LiSrNiF6 (P-31c): theory against experiment

Lattice constant a: calculated: PBE+U 5.225 Å | expt.: 5.124 Å (Guinier-de Wolff X-ray powder diffraction); 5.124 Å (LiCaAlF6 type)
Lattice constant c: calculated: PBE+U 10.44 Å | expt.: 10.341 Å (LiCaAlF6 type)